- HfSSe [P3m1, #156]: PBE+D3(BJ) volume 23 Å³ per atom
- ordered PbZr0.5Ti0.5O3 [Fm-3m, #225]: PBE volume 14 Å³ per atom
- Fe3O5 [Amm2], +1.5% shear strain between [010] and [100]: PBE net magnetic moment 0.8 μB per atom
- Ir2ZnSi2 [P-3m1, #164], +1% biaxial strain in the (0001) plane: optB88-vdW density of states within about 0.2 eV of the Fermi level 0.317 states/eV per atom
- WCu5 [P6322], at 12 GPa: r2SCAN calculated band gap 0.0 eV
- WC-type NbN [P-6m2]: TPSS density of states within about 0.2 eV of the Fermi level 0.106 states/eV per atom
- cubic perovskite rubidium germanium iodide: WC calculated band gap 0.3 eV
- PbHgSSe [P3m1, #156]: PBEsol hole mass (harmonic mean over directions) 0.713 m_e
- D022 VPd3: PBEsol (remark: not the ground state) net magnetic moment 0.1 μB per atom
- AuCu2AsSe4 [P-42m]: PW91 volume 24 Å³ per atom
- LiAg2Cd [Fm-3m, #225]: r2SCAN density of states within about 0.2 eV of the Fermi level 0.286 states/eV per atom, mean Fermi velocity 12.44 10⁵ m/s
- Mn6Zn2BN [P4/mmm, #123]: MACE-MPA-0 (machine-learned potential) (remark: without LO-TO splitting) highest zone-center phonon frequency 702 cm⁻¹
- La2RuBiO6 [Fm-3m, #225]: AM05 (remark: doubtful: it includes the strain energy of another functional's geometry) formation energy -1.8 eV per atom
- HfTi2NbSi8 [Amm2, #38]: PBEsol formation energy -0.6 eV per atom
- ordered Sc0.8In0.2N [I4/m, #87], +2% biaxial strain in the (001) plane, other dimensions held: r2SCAN calculated band gap 1.3 eV
- Li2PtH4 [I4/mmm, #139]: PBE volume 10 Å³ per atom
- ordered Mg0.25Cd0.25Zn0.5O [Amm2, #38], +0.8% uniaxial strain along [010]: HSE06@PBE calculated smallest direct gap 2.269 eV
- Sn2VSe6, atomically thin sheet: BLYP work function 5.4 eV
- TaNbO5 [P1, #1]: PBEsol (remark: doubtful: the cell's symmetry or starting geometry may have kept it from a lower structure) volume 14 Å³ per atom
- ordered Sr0.875Ca0.125SnO3 [Pm-3m, #221]: rigid-ion Morse (force field) lowest optical phonon at the zone centre (negative if imaginary) -121.8 cm⁻¹
- zinc-blende GaAs [F-43m], -1.5% biaxial strain in the (110) plane: GFN1-xTB (tight binding) volume 24 Å³ per atom [experiment: unstrained GaAs (F-43m): volume = 22.59 Å³/atom (diffraction)]
- Ti4CN3 [Pmmm, #47], at 3 GPa: MACE-MPA-0 (machine-learned potential) volume 10 Å³ per atom
- Ge3HfO8 [Immm], +1.5% uniaxial strain along [010]: GLLB-SC hole mass (harmonic mean over directions) 3.139 m_e
- MoSSe [P-6m2, #187], -0.5% uniaxial strain along [0001]: LDA energy relative to the unstrained cell 0.103 meV/atom, uniaxial stress, positive in tension -0.278 GPa